HfZr5N5 (C2/m), neutral nitrogen vacancy (V_N) | r2SCANh | change in total cell magnetization due to one vacancy: 0.00 μ_B
Sr3Ga3NbSi2O14 (P321) | r²SCAN | bulk modulus: 104 GPa
bixbyite dysprosium(III) oxide(111) surface | r²SCAN (remark: 4f levels left out) | χ (semilocal DFT): 1.74 eV | ionisation energy I at the semilocal level: 6.23 eV
HfCu2 (I4/mmm) | r²SCAN | mean atomic volume: 14.9 A^3/atom
Ti2CuGa(001) surface (P4/mmm) | GGA-PBEsol | E_surf: 2.25 J/m^2
SrCa4Au2O8 (I4/mmm) | HSE | calculated band gap Eg: 2.98 eV
BiGaO4 (Cmmm) | HSE06 (on a learned potential's structures, which DFT didn't relax again where its forces were small, with any size correction from that potential's own relaxations, and in HSE06's lattice) (remark: here with no correction for the supercell's size) | V_O diffusion barrier E_mig for transport in all three directions at the HSE06 level: 1.80 eV
ZrPd5Te (P4/mmm) | r²SCAN | net magnetization: 0.00 μB per atom
Ni3B (trinickel boride) (Pnma), (011) surface plane, sites: 1 | RPA, on RPBE's structures | E_ads(H) from the RPA: -0.58 eV | E_ads(S) from the RPA: -1.72 eV | hydrogen adsorption energy minus sulfur adsorption energy within the random-phase approximation (RPA): 1.14 eV
wurtzite beryllium telluride (P63mc) | r2SCAN+rVV10 | calculated minimum direct band gap: 3.20 eV; vs lab value: BeTe (zinc blende, F-43m): smallest direct gap = 4.1 eV (300 K, optical reflection)
AlB2-type manganese diboride(10-11) surface | r²SCAN (remark: on (10−11), next to B and Mn) | dissociative adsorption barrier of gas-phase H2 (r2SCAN): 0.422 eV | r2SCAN saddle-point energy for H2 dissociation: 0.42 eV
ScHf4N4 (I4/m), dilute Cu solute | r²SCAN | dilute heat of solution of Cu: 2.08 eV | ΔH_sol(Cu) at saturation: 2.29 eV | relaxation volume of the Cu solute: -0.3 Å^3 | enthalpy of solution at saturation relative to that from the pure element: 0.21 eV
Ir2Ge3 (R-3c) | r²SCAN | crystallographic density Dx: 11.09 g/cc | ΔE vs. competing phases: 78 meV atom⁻¹ | cohesive energy (E_coh): 5.40 eV atom⁻¹ | DOS at EF: 0.61 per eV per atom
Ti2In4N (P-3m1), no spin | r²SCAN | crystallographic density Dx: 7.00 g/cc | cohesive energy (E_coh): 4.01 eV atom⁻¹ | DOS at EF: 0.473 per eV per atom
TiV2N(001) surface (P4/nmm) | r²SCAN | r2SCAN E_ads(NH3, molecular): -0.71 eV
Ag16AuSn7Se16S8 (Pm) | r2SCAN+rVV10 | crystallographic density Dx: 5.82 g/cc | ΔE vs. competing phases: 67 meV atom⁻¹ | cohesive energy (E_coh): 3.27 eV atom⁻¹ | DOS at EF: 0.17 per eV per atom
AcAlO3 (Pm-3m) | a calculation of effective masses (r2SCAN on HSE06's structure, without spin-orbit coupling) | lightest principal electron mass: 0.45 mₑ | largest principal value of the conduction-band effective mass tensor: 0.45 mₑ | electron effective mass for density of states calculations: 0.71 mₑ | splitting between the lowest and next conduction bands at the conduction band minimum: 0.00 eV | minimum energy separation to the next conduction band for states near the CBM: 0.00 eV | splitting between the spin-up and spin-down conduction band minima: 0.00 eV
Cu3Sn (P63/mmc) | r²SCAN | G-modulus: 47 GPa | Young's modulus: 126 GPa; vs lab value: Cu3Sn (Pmmn): shear modulus = 41.69 GPa (293 K, from Young's modulus and Poisson's ratio measured in compression); Cu3Sn (orthorhombic, Cmcm): Young's modulus = 134 GPa
Rh6CuIn5 (Cmmm), (010) surface | the study of adsorption in HSE06+D4 (starting from r2SCAN's structures) | H adsorption energy (HSE06+D4): -0.69 eV | E_ads of CO (HSE06+D4): -2.33 eV | ΔΔE_ads(H − CO) with the D4-corrected HSE06 hybrid functional: 1.65 eV
Sr3LaCo2O8 (Amm2) | r2SCAN+U | largest site-resolved magnetic moment: 2.84 μ_B | magnetization: 0.00 T | energetic preference for ferromagnetism over the lowest-lying alternative ordering: -2 meV per magnetic atom; vs lab value: La0.5Sr1.5CoO4 (alloy, K2NiF4 type, I4/mmm): saturation moment per atom = 0.071 μB (0 K)
Hg8Cd7NiO16(120) surface (C2/m) | r²SCAN | E_surf: 0.42 J/m^2
Sc4Te3Se (Cmmm) | r2SCAN+rVV10 | bulk modulus: 74 GPa
Ba8V7O22 (C2/m) | r2SCAN+U | calculated minimum direct band gap: 0.57 eV
Ca2TaMoO6 (P21/c) | r2SCAN+U+rVV10 | net magnetization: 0.00 μB per atom